First-principles data

VFeC (space group P3m1) (+0.8% uniaxial strain along [0001]) was studied in MACE-MPA-0 (machine-learned potential), where its strain energy E$_{s}$ equals 0.349 meV/atom and its uniaxial stress σ (positive in tension) equals 1.444 GPa.

SnSiO$_{4}$ (space group #5) was studied in SevenNet-l3i5 (machine-learned potential), where its shear modulus (VRH average) equals 15.50 GPa, its Hill Young's modulus E$_{H}$ equals 38.36 GPa, its Poisson's ratio from the Hill-averaged bulk and shear moduli equals 0.237, its v$_{L}$ (polycrystal) equals 3.781 km/s, its polycrystalline shear wave velocity equals 2.218 km/s and its Debye characteristic temperature from elastic data equals 276.7 K.

Within LAK, ZrNBr (space group Pmmn) (+1.6% biaxial strain in the (001) plane, other dimensions held) is found to have a calculated E$_{g}$^dir of 2.259 eV.

Within DFT (PBE), GaAl$_{4}$P$_{3}$As$_{2}$ (space group #44) (+3% (001) biaxial strain, out-of-plane dimension fixed) is found to have an electron effective mass of 0.39 m_e.

Within DFT (PBEsol), the sodium lithium iron fluoride NaLiFe$_{2}$F$_{6}$ (space group #38) ([001] axis strained by +2%, remaining dimensions unchanged) is found to have a total magnetic moment per atom of 0.80 μB per atom.

nickel(II) sulfate (space group #63) was studied in rSCAN, where its largest single-site spin moment (m$_{max}$) equals 1.672 μ_B. Measurements on NiSO4 (Cmcm) find an ordered moment of 2.1 μB (CrVO4 type, for Ni, neutron diffraction).

Within rev-vdW-DF2, SnSiMoO$_{6}$ (space group #146) is found to have a total magnetic moment per atom of 0.22 μB per atom.

Within DFT-LDA, the lithium tantalum niobium oxide Li$_{2}$TaNbO$_{6}$ (space group #146) (pressurized to 4 GPa) is found to have an average electronic part of the relative permittivity of 5.404, a directionally averaged long-wavelength refractive index of 2.325 and a refractive index difference n$_{e}$ − n$_{o}$ of 0.011.

the cobalt palladium nickel silicide CoPd$_{3}$Ni$_{2}$Si$_{3}$ (space group #119) was studied in DFT (PBEsol), where its enthalpy of formation equals -0.17 eV per atom.

fluorite-type PtSn$_{2}$ (-2.4% isotropic strain within the (001) plane) was studied in DFT (PBEsol), where its electronic DOS in a window of about ±0.2 eV centered on the Fermi energy equals 0.335 states/eV per atom, its average Fermi velocity equals 8.822 10⁵ m/s, its strain energy E$_{s}$ equals 11.17 meV/atom and its mean in-plane normal stress in the tension-positive convention equals -3.610 GPa.

Within DFT (r2SCAN), Cu2ZnSnSe4 (space group I-42m) is found to have a volume of 23.1 Å^3/atom. In the lab, Cu2ZnSnSe4 (I-42m) shows a volume of 22.93 Å³/atom (diffraction).

Within SevenNet-0 (machine-learned potential), Pt$_{6}$Ge$_{2}$Si (space group #189) is found to have a volume of 15.6 Å^3/atom.

MgScS$_{2}$I (space group #119) was studied in PET-MAD-S 1.6+D3(BJ) (machine-learned potential), where its compression modulus equals 54 GPa.

Within WC, the potassium vanadium bismuth oxide K$_{2}$VBiO$_{6}$ (space group #123) (pressurized to 4 GPa) is found to have a volume of 13.0 Å^3/atom.

PbGe$_{2}$C (space group #160) (-0.8% isotropic strain within the (11-20) plane) was studied in DFT (PBEsol), where its volume equals 20.4 Å^3/atom.

the mercury lead selenide HgPbSe$_{2}$ (space group #156) was studied in PET-OMat-S (machine-learned potential) (remark: without LO-TO splitting), where its highest optical phonon frequency at Γ equals 153 cm-1.